## InNbS2 [P-6m2]
DFT (r2SCAN) results
total magnetic moment per atom: 0.00 μB per atom

## 9 µm, 2×10¹⁵ cm⁻³ doped 3C-BN drift region
PBE bands corrected to HSE06 with PBE electron-phonon scattering, in energy-diffusion and device equations results
breakdown voltage: 3250 V

## Nd2Re3Si5 [P4/mnc]
DFT (r2SCAN) results
remark: 4f moments left out
total magnetic moment per atom: 0.00 μB per atom

## K2ZnTe2 [Ibam]
hybrid DFT (HSE06) results
calculated band gap: 2.89 eV
observed: band gap 3.0 eV (powder, optical)

## Pt-covered Ru(0001) held at 300 °C under 5000 Pa
RPBE results
remark: counted from water less hydrogen
ΔE_O: 2.26 eV

## Pb2CdI6 [P-31m]
r²SCAN+rVV10 results
E_form: -0.71 eV per atom

## LiZrGa2 [P4/mmm]
r²SCAN+rVV10 results
total magnetic moment per atom: 0.00 μB per atom

## HfO2: monoclinic HfO2 with 1 Ti and 2 H added, and 1 Hf removed, structure 8ffe97
PBEsol results
relative energy (starting structure = 0): -1.89 eV

## SiC: 4H-SiC with 3 C, 1 P and 1 H added, and 1 Si removed, in charge state +1, structure 01592a
PBEsol results
relative energy (starting structure = 0): 1.14 eV

## NaLuO2 [R-3m]
DFT (r2SCAN) results
hydrogenic donor binding energy: 45.35 meV
orbit radius of a donor electron in the hydrogenic model: 12.2 Å
static dielectric constant for point-charge screening: 12.9

## In3Te2Se2 [R-3m]
optB86b-vdW results
area-normalized exfoliation energy: 22.4 meV Å⁻²

## IrPtSi3 [Pnma], (011) surface plane
DFT (r2SCAN) results
surface formation energy: 1.51 J/m²

## TlAcOF2 [P4/nmm]
hybrid DFT (HSE06) results
calculated minimum direct band gap: 3.47 eV

## LiPt [Pm-3m], (100) surface plane
DFT-PBE results
surface formation energy: 1.33 J/m²

## Sr2RhIr3 [R-3m]
DFT (r2SCAN) results
D_calc: 12.45 g cm⁻³
cohesive energy: 5.39 eV per atom
Fermi-level density of states: 0.74 per eV per atom

## Na2SnCl6 [P-31m]
r²SCAN+rVV10 results
D_calc: 2.65 g cm⁻³
cohesive energy: 3.16 eV per atom

## Hg2AsCl2 [C2/m]
DFT (r2SCAN) results
D_calc: 6.97 g cm⁻³
E_compound − E_competing phases: -1 meV atom⁻¹
cohesive energy: 1.85 eV per atom

## TaIrPd2 [R-3m], (0001) surface plane
RPBE results
DFT-RPBE adsorption energy E_ads of C: 3.31 eV
DFT-RPBE adsorption energy E_ads of O: -0.63 eV
RPBE adsorption energy difference E_ads(C) − E_ads(O): 3.95 eV

## W2CO2 [P6_3/mmc]
DFT (r2SCAN) results
total magnetic moment per atom: 0.00 μB per atom

## ordered Ir2In1.5Ga0.5B [Cm]
DFT (r2SCAN) results
D_calc: 12.91 g cm⁻³
E_compound − E_competing phases: 45 meV atom⁻¹
cohesive energy: 5.37 eV per atom
Fermi-level density of states: 0.27 per eV per atom

## ordered Ge0.25Si0.75O2 [P3_221]
DFT (r2SCAN) results
D_calc: 3.07 g cm⁻³
E_compound − E_competing phases: 22 meV atom⁻¹
cohesive energy: 6.08 eV per atom

## RbAs4O6I [P6/mmm]
DD-RSH-CAM with spin-orbit coupling results
calculated minimum direct energy gap less the fundamental gap with the dielectric-dependent range-separated hybrid DD-RSH-CAM: 0.60 eV

## BaMg2Al2N4 [Cm]
DFT (r2SCAN) results
D_calc: 4.25 g cm⁻³
E_compound − E_competing phases: 6 meV atom⁻¹
cohesive energy: 4.74 eV per atom

## S-bridged dimer HCC-Si-S-Si-F (ε = −1%)
DFT-PBE results
strain and steric energy: 0.70 eV per dimer
IP: 4.48 eV